Simulation summary

DFT-PBE gives CsFe2SiAs (I4mm) a theoretical band gap of 0.0 eV. DFT-PBE gives CaMgTa2N4 (I-4m2) a theoretical band gap of 0.0 eV. hybrid DFT (HSE06) gives Cs2NaInI6 (P4/mmm) (at 1.5 GPa) (remark: doubtful: the step to a band edge, which was taken from another method's bands, may not hold here) a theoretical band gap of 0.4 eV. HSE06@PBE predicts that Pb2ZrSnO6 (P4/mmm) (at 2.5 GPa) has a theoretical band gap of 3.6 eV. DFT (LDA) predicts that Rb2LiRhBr6 (P-3m1) (on the lattice of Rb2LiRhCl6) has a theoretical band gap of 1.1 eV. B3LYP predicts that SnGeTe2 (R-3m) (+6.75% shear strain between [1-100] and [0001]) has a theoretical band gap of 0.0 eV. DFT-PBEsol gives ordered Si0.5Ge0.5 (R3m) a theoretical band gap of 0.4 eV. Experimentally, Si0.5Ge0.5 (alloy, amorphous) has an optical gap of 1.45 eV (film, hydrogenated a-Si,Ge:H, about 50 at.% Ge, glow discharge, Tauc plot). DFT-PBEsol predicts that MoSSe (P-3m1) has a theoretical band gap of 0.7 eV. Measurements on MoSSe (P3m1) find an optical gap of 1.78 eV (film, 1 layer, 0 K, photoluminescence of the neutral exciton). rev-vdW-DF2 gives ordered Mo0.75W0.25S2 (Imm2) (+1% biaxial strain in the (010) plane) a theoretical band gap of 0.8 eV. AM05 gives VNbC2 (P-6m2) (-3% biaxial strain in the (0001) plane) a theoretical band gap of 0.0 eV. LAK predicts that Mg3HgSTe3 (Pmm2) (+1% uniaxial strain along [100], other dimensions held) has a theoretical band gap of 1.7 eV. PW91 gives Lu2CaS4 (Fd-3m) a theoretical band gap of 2.6 eV. GW (G0W0 from PBEsol) gives 4H-SiC (-2.4% uniaxial strain along [0001]) a theoretical band gap of 2.9 eV. Experimentally, unstrained SiC (4H, P63mc) has a band gap of 3.2 eV (300 K). PW91 predicts that MoFeIr2B2 (Pmn21) has a theoretical band gap of 0.0 eV. PW91 predicts that ordered AlP0.75As0.25 (Cm) has a theoretical band gap of 1.5 eV. HSE06+D3(BJ) gives GaAl4P4As (R3m) (at 4 GPa) a theoretical band gap of 2.0 eV. optB88-vdW gives Pb11Bi (Pmm2) (+1.6% uniaxial strain along [001], other dimensions held) a theoretical band gap of 0.0 eV. HSE06@PBE predicts that SiO2 (P6222) (-3% biaxial strain in the (10-10) plane) has a theoretical band gap of 7.5 eV. When unstrained SiO2 (phase not stated) is measured, the band gap is 9.0 eV (300 K). PBEsol+D3 gives Cd3SeTe2 (P3m1) (on the lattice of Hg3SeTe2) a theoretical band gap of 0.2 eV. DFT-PBEsol gives ordered In0.5Al0.5Bi (P-4m2) (+2.4% biaxial strain in the (001) plane) a theoretical band gap of 0.0 eV. DFT-PBEsol gives SrCoO3 (Pm-3m) (on the lattice of CaCoO3) a theoretical band gap of 0.0 eV. DFT (LDA) gives Ga2PN (Ima2) (Ima2 order) a theoretical band gap of 0.0 eV. PBE+D3(BJ) gives ZrSnS3Se (P3m1) a theoretical band gap of 0.4 eV. HSE06@PBE predicts that tetragonal HfO2 (-2% biaxial strain in the (001) plane) has a theoretical band gap of 6.4 eV. Experimentally, unstrained HfO2 (monoclinic, P21/c) has a band gap of 5.8 eV.